DFT results

Task: estimate the DFT (PBEsol) result for YSi2 (P6/mmm) (+1% biaxial strain in the (0001) plane).
Answer: lowest optical phonon at the zone centre (negative if imaginary) 145.5 cm⁻¹

Q: What does DFT (PBE) give for BaNa2S2 (P-3m1, #164)?
A: The volume is 27 Å³ per atom.

Task: estimate the TASK result for SnGeSSe3 (P3m1).
Answer: mean electron mass 0.40 electron masses

Task: estimate the SCAN result for Mg2CdZn2O5 (R3m, #160).
Answer: mean electron mass 0.26 electron masses

Q: What does DFT (PBEsol) give for AgCuS (P4/nmm) (at 8 GPa)?
A: The volume is 14 Å³ per atom.
In experiments on AgCuS (Pmc21) at ambient pressure, the volume is 17.58 Å³/atom (13 K, diffraction).

Task: estimate the optB86b-vdW result for gamma-ZrH.
Answer: theoretical band gap 0.0 eV

Q: What does MACE-MPA-0 (machine-learned potential) give for ψ-Au3In2 ((0001) in-plane biaxial strain of +1%)?
A: The volume is 22 Å³ per atom.

Task: estimate the HSE06@PBE result for corundum-type In2O3 ((11-20) in-plane biaxial strain of +2%).
Answer: theoretical band gap 2.5 eV
Experimentally, unstrained In2O3 (corundum type, R-3c) has a band gap of 3.0 eV (approximate).

Task: estimate the DFT (PBE) result for tetragonal Nb5Ge3 ((110) in-plane biaxial strain of -1.5%).
Answer: lattice constant a 6.689 Å, lattice constant c 11.88 Å, density 8.532 g/cm³, mean distance to the nearest neighbour 2.622 Å, shortest distance from Ge to its first shell of neighbours 2.540 Å and longest distance from Ge to its first shell of neighbours 2.970 Å
Experimentally, unstrained Nb5Ge3 (W5Si3 type, I4/mcm) has a = 10.14, c = 5.15 Å and a density of 8.55 g/cm³ (X-ray density).

Q: What does PBE+D3(BJ) give for CdI2-type MgI2 (P-3m1, #164) (+1.12% shear, axes [1-100] and [11-20])?
A: The static permittivity is 7.

Q: What does DFT (PBEsol) give for BiTe (R-3m, #166) ((0001) in-plane biaxial strain of +0.75%)?
A: The strain normal to the (0001) plane is -1.474 %.

Q: What does DFT (PBE) give for VO2 (P4_2/mnm, #136) (lattice parameters set to NbO2 values)?
A: The density of states within about 0.2 eV of the Fermi level is 0.627 states/eV per atom, the spin polarisation near the Fermi level is 99.12 % and the largest spin moment on one atom is 1.091 μB.